{"compound": "CaCu5-type SrCu₅", "method": "PBEsol", "mean atomic volume [Å³/atom]": 15.3, "experiment": "volume = 16.21 Å³/atom (diffraction)"}